DFT results

[HSEsol] Cs2I6U (P-3m1, #164): net spin moment = 0.2 μB/atom
[BEEF-vdW] BaNi2Sb2 (I4/mmm, #139): V/N = 24 Å³ per atom
[PBEsol] stannite Cu2ZnGeSe4 (I-42m), at 0.5 GPa: V/N = 21 Å³ per atom; vs lab value: Cu2ZnGeSe4 (I-42m) at ambient pressure: volume = 21.73 Å³/atom (diffraction)
[SG4] Cu7Ni (I4/mmm, #139): lowest optical phonon frequency at Γ (imaginary shown as negative) = 134.4 cm⁻¹
[LDA] CMg2NTi4 (P-3m1, #164), constrained to the Mg2Zr4CN lattice: calculated band gap = 0.0 eV
[r2SCAN] Ge2Hf3 (P4/mbm, #127), at a pressure of 7.5 GPa: calculated band gap = 0.0 eV; vs lab value: Ge2Hf3 (P4/mbm) at ambient pressure: band gap = 0 eV (metallic, no gap)
[PBEsol] CZr4 (Pm-3m, #221): N(E) within ~0.2 eV of EF = 1.154 states/eV per atom, G_VRH = 60.44 GPa, Young's modulus (Voigt–Reuss–Hill average) = 157.7 GPa, elastic stiffness coefficient c11 = 216.1 GPa, elastic stiffness coefficient c12 = 94.07 GPa, elastic stiffness coefficient c44 = 60.06 GPa
[HSE06] O8SnTi2Zr (P422, #89): strong-absorption onset (α = 10 μm⁻¹) = 4.758 eV, reflectivity at 589 nm = 16.38 %, 589 nm refractive index = 2.360, absorption index k at 589 nm = 0.000, 193 nm refractive index = 2.895, absorption index k at 193 nm = 1.080